Formula; Space group; Case; Theory; Remark; Volume per atom [A^3/atom]; lab value
T-lanthanum cuprate; I4/mmm; +2% uniaxial strain along [001]; PET-MAD-S 1.6 (machine-learned potential); -; 13.5; unstrained La2CuO4 (Cmce): volume = 13.63 Å³/atom (diffraction)
trigonal ordered In₀.₅Ga₀.₅As; P3m1; -; PW91; -; 26.6; -
GaAl4Sb5; R3m; -0.75% biaxial strain in the (0001) plane; LDA; -; 28.0; -
monoclinic Sn₃GeSi₈; Cm; +1% uniaxial strain along [010]; GGA-PBEsol; -; 23.6; -
ScGe; Cmcm; -; GGA-PBEsol; -; 18.6; -
SnZnO2; P3m1; -; LDA; -; 14.8; -
Sn2GeSi; Pmm2; -0.5% biaxial strain in the (001) plane; r2SCAN+D3(BJ); -; 27.4; -
tetragonal Zn₄ZrP₂As₂; P4/mmm; +2% biaxial strain in the (001) plane; SevenNet-l3i5 (machine-learned potential); -; 20.6; -
BiBO3; Pnma; at 3 GPa; GGA-PBEsol; -; 11.3; BiBO3 (P21/c) at ambient pressure: volume = 13.07 Å³/atom (diffraction)
rhombohedral ordered CdSe₀.₅Te₀.₅; R3m; -1% biaxial strain in the (0001) plane; PET-OMAD-S (machine-learned potential); -; 30.8; -
NaInO2; R-3m; +0.8% biaxial strain in the (0001) plane; GGA-PBE; -; 13.1; -
Pb6S5Se; C2/m; at 4 GPa; TPSS; -; 25.5; -
Nb2S2SeTe; P3m1; -; PBE+D3(BJ); -; 20.7; -
Ge3Si; P-6m2; -2% uniaxial strain along [0001]; GFN1-xTB (tight binding); -; 23.5; -
monoclinic ordered Sn₀.₅Si₀.₅O₂; C2; +3% uniaxial strain along [001]; GGA-PBE; -; 18.0; -
trigonal ordered Ga₀.₅Al₀.₅BN₂; P3m1; -; SevenNet-0 (machine-learned potential); -; 8.5; -
monoclinic K₄V₂O₅; C2/c; -; PBE+U; -; 19.6; -
Cu3Al3VO8; R-3m; -; PBE+U; -; 10.0; -
cubic HfFe₂; Fd3̄m; no spin; GGA-PBEsol; -; 13.0; -
hexagonal CdS (cadmium sulfide); P6₃mc; at 4.5 GPa; PET-MAD-S 1.6 (machine-learned potential); -; 23.8; CdS (F-43m) at ambient pressure: volume = 24.81 Å³/atom (diffraction)
rhombohedral InFe₃O₆; R3; +1% biaxial strain in the (0001) plane; SevenNet-l3i5 (machine-learned potential); -; 11.3; -
4H-ZnS; P63mc; -; PET-OMat-S (machine-learned potential); -; 20.2; volume = 19.81 Å³/atom (4-layer polytype, diffraction)
orthorhombic ordered W₀.₂₅Mo₀.₇₅C; Pmm2; +1.6% biaxial strain in the (001) plane; GGA-PBE; -; 10.7; -
Ga2NP; R3m; -; PET-OMAD-S (machine-learned potential); -; 15.5; -
trigonal ordered Cd₀.₇₅Zn₀.₂₅Se; P3m1; -1.5% biaxial strain in the (0001) plane; Stillinger-Weber (force field); -; 25.8; -
cubic WCo₂Al; Fm3̄m; spins ferromagnetic; GGA-PBE; -; 12.7; -
orthorhombic HfCoNiSi₂; Cccm; -; GGA-PBEsol; -; 13.1; -
tetragonal Ag₄FCl₃; P4/mmm; +1% biaxial strain in the (110) plane; SevenNet-0 (machine-learned potential); -; 21.1; -
orthorhombic TaNbS₅; Amm2; -; GGA-PBEsol; -; 23.8; -
GdScFe4; F-43m; -; GGA-PBEsol; not the ground state; 14.2; -
trigonal ordered ZnS₀.₅Se₀.₅; P3m1; at 3 GPa; GGA-PBE; -; 20.9; -
monoclinic MoTiSe₃Te; P2₁/m; +0.5% uniaxial strain along [100]; rev-vdW-DF2; -; 22.3; -